Computed values

CoPtCu2 (C2/m, #12) by EAM (force field) => average volume per atom 12 A^3/atom
AgAlSe2 (P-4m2), -1.2% biaxial strain in the (001) plane by GGA-PBEsol => average volume per atom 24 A^3/atom; vs experiment: unstrained AgAlSe2 (I-42d): volume = 23.83 Å³/atom (diffraction)
Pd3Ge (Pm-3m, #221) by HSE => average volume per atom 15 A^3/atom
Hf3ZrSn2 (P-4m2) by GGA-PBEsol => average volume per atom 22 A^3/atom
ZrNiAgAl (P-6m2, #187) by r²SCAN => average volume per atom 16 A^3/atom
rutile VO2, under 2.5 GPa pressure by GGA-PBEsol => average volume per atom 10 A^3/atom; vs experiment: VO2 (P42/mnm) at ambient pressure: volume = 9.77 Å³/atom (diffraction)
Na2LiRhCl6 (R3), -0.8% uniaxial strain along [0001] by r²SCAN => average volume per atom 24 A^3/atom
4H-SiC (P63mc, #186), biaxially strained by -1.2% in the (0001) plane by GGA-PBEsol => average volume per atom 10 A^3/atom; vs experiment: unstrained SiC (R3m): volume = 10.33 Å³/atom (diffraction)
Mg2Hg5Te7 (R3m, #160) by PET-OMat-S (machine-learned potential) => average volume per atom 36 A^3/atom
Fr2NaGaCl3F3 (Fmm2, #42) by PET-MAD-S 1.6 (machine-learned potential) => average volume per atom 24 A^3/atom
ScIr2AuB2 (Cmmm) by PET-OMat-S (machine-learned potential) => average volume per atom 14 A^3/atom
Rh6ZnGaSn4 (P6/mmm, #191) by HSE => average volume per atom 19 A^3/atom
InTe (C2/m, #12) by rVV10 => average volume per atom 37 A^3/atom; vs experiment: InTe (Fm-3m): volume = 29.22 Å³/atom (diffraction)
Hf2TaNb3N6 (R32, #155) by SevenNet-l3i5 (machine-learned potential) => average volume per atom 11 A^3/atom
LiBaAgVSe4 (I-4) by HSE => average volume per atom 26 A^3/atom
Cs3Sc2AlSb3H3 (R3, #146) by r²SCAN+SOC => average volume per atom 32 A^3/atom
ZrTe2 (R-3m), -1% biaxial strain in the (0001) plane by BEEF-vdW => average volume per atom 33 A^3/atom
Cs2KOBr (P4/mmm, #123) by r²SCAN+D4 => average volume per atom 35 A^3/atom
Hf4CuC2S (P-6m2) by HSE03 => average volume per atom 15 A^3/atom
Ca3MgSe4 (Pm-3m, #221) by PET-OMAD-S (machine-learned potential) => average volume per atom 24 A^3/atom
MgCdSSe (Pmm2), at 1.5 GPa by AM05 => average volume per atom 25 A^3/atom
Ti2Co (I4/mcm, #140) by vdW-DF3-opt2 => average volume per atom 14 A^3/atom; vs experiment: Ti2Co (Fd-3m): volume = 12.70 Å³/atom (diffraction)
InAl3Sb4 (P3m1), +2% biaxial strain in the (11-20) plane by HSE => average volume per atom 32 A^3/atom
GdSc3In2N6 (P3m1, #156) by GGA-PBEsol => average volume per atom 12 A^3/atom
chalcopyrite AgInS2 (I-42d), -1.5% biaxial strain in the (001) plane by GGA-PBEsol => average volume per atom 24 A^3/atom; vs experiment: unstrained AgInS2 (I-42d): volume = 24.16 Å³/atom (diffraction)
AgSb3S6 (C2/m, #12) by PET-OMAD-S (machine-learned potential) => average volume per atom 22 A^3/atom
Fe2MnPd (Cmmm, #65) by BLYP (remark: not the ground state) => average volume per atom 14 A^3/atom
L12 Au3Cu, -1.5% axial strain in the [111] direction by WC => average volume per atom 16 A^3/atom; vs experiment: unstrained Au3Cu (Pm-3m): volume = 17.07 Å³/atom (diffraction)
ZrTiB4 (P6/mmm, #191) by r²SCAN+rVV10 => average volume per atom 9 A^3/atom
Ta2CSe2 (R-3m, #166) by rVV10 => average volume per atom 18 A^3/atom
RhAsS (P213, #198) by TM => average volume per atom 16 A^3/atom
ZrNi4Ag (F-43m, #216), biaxially strained by +2.4% in the (001) plane by EAM (force field) => average volume per atom 14 A^3/atom